r2SCAN predicts that the (10-2) surface of K6Ti2O7 (P21/c) (ending in KO over K, from the bulk band edges) has an E_vac − E_VBM of 4.13 eV.
r2SCAN with HSE06 band edges gives La replacing Hg in ordered Mg0.8Hg0.2S (R3m, #160) (in the growth environment that most promotes this defect) (remark: further charges may be stable) a defect formation energy at mid-gap of 1.39 eV.
r2SCAN+rVV10 gives Sc at infinite dilution in BaAs3 (C2/m, #12) (remark: it replaces Ba) a solution energy referenced to the solute chemical potential at saturation of 2.10 eV and a volume change ΔV of -16.0 Å³ per solute atom.
HSE06 gives F replacing Se in Cu2CdGeTe2Se2 (Fmm2, #42) an E(+1/0) - E_VBM of 0.59 eV and an E_CBM - E(+1/0) of 0.02 eV.
r2SCAN gives a F–Si defect pair (F(i)–Si(Ge)) in alpha-Ge an E(+1/−1) - E_VBM of -0.05 eV.
r2SCAN+rVV10 gives a self-trapped hole in Y2Se3 (Fddd) (remark: no self-trapped carrier was found) a self-trapping energy of 0.00 eV.
r2SCAN predicts that the DyCr2Si2 (0 0 1) surface (I4/mmm, #139) (outermost layer a half layer of Dy, subsurface Si) (remark: 4f moments left out) has a magnetic moment within the atomic spheres of the uppermost Cr atoms of 2.90 Bohr magnetons.
HSE06 predicts that Ni(i) migration in ZnS (zinc-blende, net charge 0) (remark: this method missed its lab check) has a 3D migration barrier of 0.72 eV.
r2SCAN gives the (101) surface of NpPd2Si2 (I4/mmm) (ending in Np over Pd) a work function Φ of 2.37 eV.
r2SCAN with HSE06 band edges predicts that a native Ge interstitial in α-quartz GeO2 (P3121, #152) (remark: further charges may be stable) has an emission FWHM at 300 K for electron capture in charge state +4 of 0.59 eV.
r2SCAN+rVV10 gives the (110) surface of Rb4Fe2S5 (P-1) (ending in Rb over 2 Rb) a surface energy γ of 0.24 J/m².
r2SCAN+rVV10 predicts that Ti2Se2S (R-3m, #166) has a formation energy of -1.41 eV/atom.
r2SCAN predicts that the Ca3WO6 (21-34) surface (R-3, #148) (outermost layer Ca, subsurface CaO3, from the bulk band edges) has an electron affinity of 1.80 eV.
r2SCAN gives a random solid solution of (Y0.104La0.896)2O3 (Ia-3, #206) a formation energy of -3.69 eV/atom.
r2SCAN+rVV10 predicts that Sn3TeS8 (R-3m, #166) has an exfoliation energy (E_exf) of 15.9 meV/Å², an exfoliation energy E_exf of 63 meV atom⁻¹ and an exfoliation energy E_exf referenced to a more stable stacking sequence of 16.3 meV/Å².
r2SCAN with HSE06 band edges gives Eu replacing Mg in Mg2Si2As3P (C2, #5) (remark: further charges may be stable) a zero-phonon energy for electron capture at a centre of charge +1 of 1.23 eV, a Franck–Condon shift for electron capture at charge +1 of 0.15 eV, a mean phonon energy ħω for electron capture at q = +1 of 29 meV, a classical nonradiative multiphonon (NMP) barrier for electron capture in charge state +1 of 2.00 eV, a luminescence band maximum for radiative capture of an electron by the defect with charge +1 of 1.09 eV and an emission FWHM at 300 K for electron capture in charge state +1 of 0.22 eV.
r2SCAN+rVV10 gives C4H6Ag2Mo4N6O13 (P-1, #2) a computed band gap E_g of 1.71 eV.
r2SCAN with HSE06 band edges predicts that a native Ca interstitial in Ca3SiO (Imma, #74) (in the growth environment that most promotes this defect) (remark: further charges may be stable) has a defect formation energy at mid-gap of 4.38 eV.
r2SCAN gives the MgTiIrAl (1 0 0) surface (F-43m, #216) (outermost layer a half layer of TiAl, subsurface MgIr) a surface energy γ of 1.96 J/m².
HSE06 predicts that a native Ba interstitial in Ba2ZnN2 (I4/mmm, #139) (remark: further charges may be stable) has an E(+2/+1) - E_VBM of 1.23 eV, an E_CBM - E(+2/+1) of 0.05 eV, an E(+1/0) - E_VBM of 1.26 eV and an E_CBM - E(+1/0) of 0.01 eV.
r2SCAN gives the Fe3C-type Pt3Si (0 1 1) surface (outermost layer Pt, subsurface PtSi) a change in distance of the outermost Pt atoms from the slab midplane on relaxation of -0.14 angstrom.
r2SCAN with HSE06 band edges gives Mg replacing In in corundum-type In2S3 (in the growth environment that most promotes this defect) a formation energy E_f of the defect with charge -1 for a Fermi level at the top of the valence band of 1.85 eV.
r2SCAN with HSE06 band edges predicts that F replacing S in Ga2SiS (I-42d, #122) (in the growth environment that most promotes this defect) has a formation energy E_f of the defect with charge +1 for a Fermi level at the top of the valence band of 0.90 eV, a formation energy E_f of the defect with charge 0 for a Fermi level at the top of the valence band of 2.21 eV and a formation energy E_f of the defect with charge -1 for a Fermi level at the top of the valence band of 2.96 eV.
r2SCAN predicts that the La4Co3MnO12 (0 0 1) surface (P-1, #2) (outermost layer a half layer of O, subsurface La2O) has a work function Φ of 5.37 eV.
r2SCAN with HSE06 band edges predicts that a Sb-site vacancy in IrSbTe (P213, #198) (in the growth environment that most promotes this defect) (remark: further charges may be stable) has a defect formation energy at mid-gap of 3.29 eV.
r2SCAN predicts that a random alloy of Cr3Ge0.75Ir0.25 (Pm-3n) has a mean nearest-neighbour Cr–Ge distance of 2.64 angstrom and a mean nearest-neighbour Cr–Ir distance of 2.65 angstrom.
r2SCAN with HSE06 band edges predicts that La replacing Hg in Ag2HgGeS4 (Pc, #7) has an E(+1/0) - E_VBM of 1.52 eV and an E_CBM - E(+1/0) of 0.01 eV.
r2SCAN predicts that the (010) surface of TmP5 (P21/m) (ending in half a plane of TmP over P) (remark: 4f levels left out) has a filled surface-state position with respect to the VB maximum of 0.16 eV and a direction-averaged surface stress (tensile positive) of 1.2 N/m.
r2SCAN+rVV10 with HSE06 band edges predicts that Co replacing Mg in zinc-blende MgSe (F-43m, #216) (in the growth environment that most promotes this defect) (remark: further charges may be stable) has a defect formation energy at mid-gap of 0.34 eV.
HSE06 gives Zn on Ga's site next to a vacancy of In in InGaZnO4 (P2/m) (an ordered alloy) (remark: the host may rearrange around Zn_Ga–v_In(-1); Zn_Ga–v_In can rearrange into a lower defect; the host may rearrange around v_In(0)) a pairing energy (positive if bound) for (Zn(Ga)–V(In))′ formed from Zn(Ga)′ + V(In)× of 0.31 eV.
r2SCAN with HSE06 band edges predicts that a Zn-on-Ca antisite defect in CaZn3O4 (Cm, #8) (in the growth environment that most promotes this defect) (remark: Its formation energy is below zero at every Fermi level, so either the crystal takes up this defect in bulk, or a competing phase that would limit it isn't listed) has a formation energy E_f of the defect with charge 0 for a Fermi level at the top of the valence band of -1.00 eV.
r2SCAN gives the (10-10) surface of wurtzite GaN (P63mc) (ending in GaN over GaN, from the bulk band edges) an electron affinity of 3.62 eV. In the lab, it shows an electron affinity of 4.06 eV ((10-10) face, scanning tunnelling spectroscopy in vacuum).